Calculated properties

1. Au1 Ba1 Sn3 (I4mm, tetragonal), (100) slab: DFT-LDA work function φ 3.9 eV
2. Hf5Sn2 (P-3m1), (0001) surface: DFT (r2SCAN) E_surf 1.6 J m-2
3. Co2Te3O8 (C2/c): r²SCAN+rVV10 G 32 GPa, modulus of elasticity 82 GPa
4. Co1 Fe1 Ni2 (P4/mmm, tetragonal): DFT (r2SCAN) atomic volume 11 Å3/atom
5. Na2 O9 Si3 Sn1 (P6_3/m, hexagonal): hybrid DFT (HSE06) calculated E_gap 5.6 eV
6. Cd2 Cl6 Pb1 (P-31m, trigonal): DFT (r2SCAN) atomic volume 27 Å3/atom
7. C2 Hf1 Mo1 (R-3m, rhombohedral): DFT (r2SCAN) E_f -0.5 eV/atom
8. Cd4ZnS5 (R3m), As on S's site: r²SCAN, against HSE06's band edges acceptor charge transition level referenced to the VBM 1.03 eV, distance of the deepest charge transition level from the closer band edge 1.03 eV, photon energy ħω_max at the maximum of the defect emission band 0.76 eV, classical capture barrier 0.37 eV
9. Y7Cu3Te12 (P1), (001) surface: r²SCAN+rVV10 E_surf 0.3 J m-2
10. Ag2 Ge1 Hg1 Se3 Te1 (Cm, monoclinic): r²SCAN+rVV10 ρ 6.53 g/cm3, decomposition energy ΔE_d (compound minus competing phases) 30 meV per atom, cohesion energy 2.90 eV/atom, electronic DOS g(E_F) 0.01 per eV per atom
11. calcium metavanadate (C2/m, monoclinic), (20-1) slab: DFT (r2SCAN) adsorption energy for H2O bound to a cationic metal or metalloid centre -0.98 eV, adsorption energy for NH3 bound to a cationic metal or metalloid centre -0.99 eV, H2O adsorption energy minus NH3 adsorption energy on a metal/metalloid cation 0.01 eV
12. La1 Mg1 Ni2 (Pmma, orthorhombic): DFT (PBEsol) magnetic moment per atom 0.0 μB/atom
13. S3 Ti1 Tl2 (C2/c, monoclinic): HSE06 with spin-orbit coupling calculated E_gap 1.4 eV
14. Hg2BeTe3 (Cmc21): the study of doping limits (r²SCAN+rVV10, against HSE06's band edges) E_C − E_F at the n-type doping limit 0.33 eV, p-type doping limit above the VBM -0.54 eV, lower of the n-type and p-type doping limits -0.54 eV
15. Ga2 Ge3 Mg3 (Pnma, orthorhombic), (100) slab: DFT (r2SCAN) E_surf 0.7 J m-2
16. BaBiAs2 (C2/m), neutral Bi vacancy: r²SCAN+rVV10 vacancy-induced change in total magnetic moment 0.00 Bohr magnetons
17. Ag2 Al7 Ca3 (R-3m, rhombohedral): DFT (r2SCAN) E_f -0.3 eV/atom
18. Ga1 Ti1 Zn2 (P4/mmm, tetragonal), (113) slab: DFT (r2SCAN) work function φ 4.1 eV
19. NdSbO4 (C2/c), (110) surface: DFT (r2SCAN) E_surf 1.1 J m-2
20. Ga2 N4 Sr3 (Pnna, orthorhombic): hybrid DFT (HSE06) calculated min. direct gap 2.78 eV, calculated SOC-corrected band gap 2.78 eV, ρ 5.25 g/cm3, decomposition energy ΔE_d (compound minus competing phases) -11 meV per atom [experimental value: density = 5.204 g/cm³ (orthorhombic, X-ray density)]
21. Bi1 H1 Rh3 (Pm-3m, cubic), (111) slab: DFT (r2SCAN) work function φ 4.6 eV
22. Ag2 Hg1 Se2 Si1 Te2 (C2, monoclinic): G0W0 with spin-orbit coupling calculated E_gap 1.0 eV
23. N11 Si6 Y3 (P4bm, tetragonal): PBEsol ΔSCF, scaled to measurement estimated position of the lowest-energy 4f–5d absorption of trivalent cerium 2.29 eV
24. 2H-MoTe2 (P63/mmc): optB86b-vdW atomic volume 25 Å3/atom [experimental value: volume = 24.96 Å³/atom (diffraction)]